Computed values

ZrIn₂PbO₆ [R32] (at 1.5 GPa) was studied in DFT (r2SCAN), where its calculated minimum vertical band gap equals 2.511 eV.

MoSSe [P63mc] (+0.75% biaxial strain in the (0001) plane) was studied in HSE06@PBE, where its calculated minimum vertical band gap equals 1.998 eV.

Li2O [Fm-3m] (+1.6% biaxial strain in the (111) plane, other dimensions held) was studied in HSE06@PBE, where its calculated minimum vertical band gap equals 6.825 eV.

Within HSE06@PBE, NbLaO₄ [P4̄m2] is found to have a calculated minimum vertical band gap of 3.896 eV. In the lab, NbLaO4 (monoclinic fergusonite, C2/c) shows a band gap of 4.35 eV (powder, UV-vis diffuse reflectance).

InOBr [Pmmn] (+4.5% uniaxial strain along [010]) was studied in HSE06@PBE, where its calculated minimum vertical band gap equals 3.011 eV.

Within HSE06@PBE, Sn₃GeSi₂N₈ [Pm] is found to have a calculated minimum vertical band gap of 2.511 eV.

Within HSE06@PBE, γ-AlLiO₂ is found to have a calculated minimum vertical band gap of 6.441 eV.

NbKO₂S [P4mm] was studied in DFT (PBEsol), where its calculated minimum vertical band gap equals 1.564 eV.

Within DFT (r2SCAN), SnZrMn₂O₆ [R3] is found to have a calculated minimum vertical band gap of 1.988 eV.

Within HSE06@PBE, calcite-type AlBO₃ (-1.5% biaxial strain in the (0001) plane) is found to have a calculated minimum vertical band gap of 8.149 eV.

BaSrPdO3 [Imm2] (at 6 GPa) was studied in WC, where its calculated minimum vertical band gap equals 0.662 eV.

SnPbO3 [Amm2] was studied in DFT (PBEsol), where its calculated minimum vertical band gap equals 2.614 eV. Measurements on SnPbO3 (Fd-3m) find a band gap of 2.8 eV (powder, UV-vis diffuse reflectance).

ordered GaTe₀.₂₅Se₀.₇₅ [P3m1] (-2% biaxial strain in the (0001) plane) was studied in PBE0@PBE, where its calculated minimum vertical band gap equals 2.095 eV.

Within DFT (r2SCAN), a 2D sheet of GaTe (+1% biaxial strain in its plane) is found to have a calculated minimum vertical band gap of 1.773 eV.

A 2D sheet of MoWS₂Se₂ (+3.2% uniaxial strain along a shortest lattice vector) was studied in GFN1-xTB (tight binding), where its calculated minimum vertical band gap equals 1.528 eV.

low quartz (SiO₂) was studied in DFT (PBE), where its calculated minimum vertical band gap equals 5.968 eV. Experimentally, SiO2 (P42/mnm) has an optical gap of 8.75 eV (single crystal, 290 K, optical absorption threshold).

MoZrO₅ [I4mm] (at 5 GPa) was studied in HSEsol, where its calculated minimum vertical band gap equals 2.206 eV.

TiSnPb₂O₆ [P4mm] was studied in HSEsol, where its calculated minimum vertical band gap equals 3.243 eV.

TiBaO₃ [Amm2] (at 4 GPa) was studied in GLLB-SC, where its calculated minimum vertical band gap equals 4.478 eV. When TiBaO3 (tetragonal, P4mm) at ambient pressure is measured, the smallest direct gap is 3.13 eV (single crystal, 298 K, from k^2 extrapolation, optical absorption edge).

Within PBE0@PBE, YSeH [P6̄m2] (+1.5% biaxial strain in the (0001) plane, other dimensions held) is found to have a calculated minimum vertical band gap of 3.458 eV.

Within TPSS, tetragonal PbTiO3 [P4mm] is found to have a calculated minimum vertical band gap of 1.894 eV.

Li₂GeMoO₆ [R3̄] was studied in optB88-vdW, where its calculated minimum vertical band gap equals 2.377 eV.

palmierite-type Nb₂Ba₃O₈ (+1.8% shear strain between [0001] and [1-100]) was studied in DFT (PBEsol), where its calculated minimum vertical band gap equals 4.681 eV.

Within DFT (PBE), 24R-ZnS is found to have a calculated minimum vertical band gap of 2.028 eV. Experiment gives ZnS (β, zincblende, F-43m) a band gap of 3.84 eV.

Within PBE+D3, CdCl2 [R-3m] (+2% biaxial strain in the (0001) plane, other dimensions held) is found to have a calculated minimum vertical band gap of 3.339 eV. In experiments on unstrained CdCl2 (R-3m), the band gap is 6.4 eV (single crystal, near-normal-incidence reflectance).

MgSc2Si2O8 [P-3c1] was studied in DFT (PBE), where its calculated minimum vertical band gap equals 4.870 eV.

Within DFT (PBE), ordered Mg₀.₅Zn₀.₅O [R3̄m] is found to have a calculated minimum vertical band gap of 2.716 eV. As measured, Mg0.5Zn0.5O (alloy, P63mc) has a band gap of 4.5 eV (film).

ZnSnO₂ [P4mm] (at 1.5 GPa) was studied in PBE+D3+U, where its calculated minimum vertical band gap equals 1.581 eV.

CdTe (-1% uniaxial strain along [111]) was studied in hybrid DFT (HSE06), where its calculated minimum vertical band gap equals 1.377 eV. Experimentally, unstrained CdTe (F-43m) has a band gap of 1.5 eV (bulk).

Within GW (G0W0@LDA), rock salt TlBr (+2.4% uniaxial strain along [001]) is found to have a calculated minimum vertical band gap of 3.212 eV. When unstrained TlBr (CsCl structure, Pm-3m) is measured, the smallest direct gap is 3.02 eV (4.2 K, X6+ to X6-).

Si5C4Ge [Cm] was studied in GFN1-xTB (tight binding) (remark: doubtful: the gap is so narrow that the bands may be crossed or inverted), where its calculated minimum vertical band gap equals 0.057 eV.

cubic perovskite NbAgO₃ was studied in DFT (PBEsol), where its calculated minimum vertical band gap equals 1.527 eV. Measurements on NbAgO3 (Pbcm) find a band gap of 2.8 eV (polycrystal, UV-vis absorption).